ordered PbTe0.5S0.5 (No. 8)
functional: r²SCAN
density: 7.486 g/cm³
mean distance to the nearest neighbour: 2.895 Å
lattice constant a: 6.427 Å
lattice constant b: 18.74 Å
lattice constant c: 6.344 Å
β of the conventional cell: 90.28 °

Ge2InBiTe5 (P-3m1)
functional: rev-vdW-DF2
density: 6.720 g/cm³
mean distance to the nearest neighbour: 2.951 Å
lattice constant a: 4.260 Å
lattice constant c: 34.81 Å
mean distance from the Bi site to its 6 nearest neighbours: 3.158 Å

1T-hafnium disulphide (No. 164)
functional: optB88-vdW
volume: 22.3 Å³/atom

Mg2Co3Ni3C2 (P-4m2)
functional: GGA-PBEsol
density of states within about 0.2 eV of the Fermi level: 0.619 states/eV per atom

NaLaTi2O6 (Pmm2), at 7.5 GPa
functional: DFT-LDA
remark: doubtful
mean electron mass: 0.56 m_e

Y5Si3C (No. 193), uniaxial [1-100] strain of +3.6%
functional: GGA-PBE
lattice constant a: 8.671 Å
lattice constant c: 6.369 Å
density: 4.435 g/cm³
mean distance to the nearest neighbour: 2.766 Å
shortest distance from Si to its first shell of neighbours: 2.976 Å
longest distance from Si to its first shell of neighbours: 3.227 Å

ordered Si0.5Ge0.5 (No. 6), uniaxial [001] strain of -3%
functional: Tersoff (force field)
remark: without LO-TO splitting
top optical phonon: 513 cm-1
expt.: Si0.5Ge0.5 (diamond-type random alloy, Fd-3m): highest zone-centre phonon 490 cm⁻¹ (film, 300 K, Raman scattering)

Ga2NP (No. 156)
functional: GGA-PBE
theoretical band gap: 0.00 eV

strontium ruthenium hafnium oxide Sr2RuHfO6 (No. 87)
functional: DFT-LDA
density: 7.402 g/cm³
mean distance to the nearest neighbour: 2.091 Å
lattice constant a: 5.564 Å
lattice constant c: 7.981 Å
mean distance from the Hf site to its 6 nearest neighbours: 2.030 Å

molybdenum titanium nitride MoTiN2 (No. 187)
functional: GGA-PBE
theoretical band gap: 0.00 eV

yttrium indium gallium nitride YInGaN3 (No. 12), under 6 GPa
functional: GGA-PBEsol
theoretical smallest direct gap: 1.085 eV

MnNiPI (P3m1)
functional: GGA-PBE
energy of formation: -0.08 eV/atom

InGaAlN3 (P3m1)
functional: HSE06@PBE
theoretical smallest direct gap: 1.943 eV

ordered Sn0.5Ge2.5N4 (No. 166), (11-20)-plane biaxial strain: -2.4%
functional: r²SCAN
energy relative to the unstrained cell: 22.30 meV/atom
mean in-plane stress, positive in tension: -14.01 GPa

cesium indium iron oxide Cs2In2Fe2O7 (No. 162)
functional: PBE+U
volume: 15.4 Å³/atom

TeSO6 (No. 148), under 4.5 GPa
functional: GW (G0W0 from PBEsol)
theoretical band gap: 2.96 eV

ordered W0.5Mo1.5N (No. 8), -4.5% biaxial strain in (001), no Poisson relaxation
functional: PW91
density of states within about 0.4 eV of the Fermi level: 0.573 states/eV per atom

alpha-titanium (No. 194), +1.5% biaxial strain in (0001), no Poisson relaxation
functional: GFN1-xTB (tight binding)
energy relative to the unstrained cell: 11.82 meV/atom
mean in-plane stress, positive in tension: 5.029 GPa

TiSiO4 (titanium orthosilicate) (No. 3)
functional: GGA-PBE
mean distance from the Ti site to its 4 nearest neighbours: 1.817 Å

cubic cesium lead tribromide, applied [001]–[110] shear of +3.6%
functional: HSE06@PBE
theoretical smallest direct gap: 1.919 eV

GaAlBi2 (P3m1), -2.4% uniaxial strain along [0001]
functional: GGA-PBEsol
remark: without LO-TO splitting
top optical phonon: 288 cm-1

Ni5Pd (P-3m1)
functional: EAM (force field)
volume: 11.8 Å³/atom

Ta2O5 (tantalum(V) oxide) (No. 139), under 2 GPa
functional: SevenNet-l3i5 (machine-learned potential)
volume: 19.0 Å³/atom
expt.: Ta2O5 (Pmmm) at ambient pressure: volume 12.73 Å³/atom (diffraction)

Ge2SiN4 (No. 6), uniaxial [010] strain of -1%
functional: DFT-LDA
lattice constant a: 7.864 Å
lattice constant b: 2.975 Å
lattice constant c: 7.874 Å
density: 4.766 g/cm³
mean distance to the nearest neighbour: 1.769 Å
shortest distance from Si to its first shell of neighbours: 1.730 Å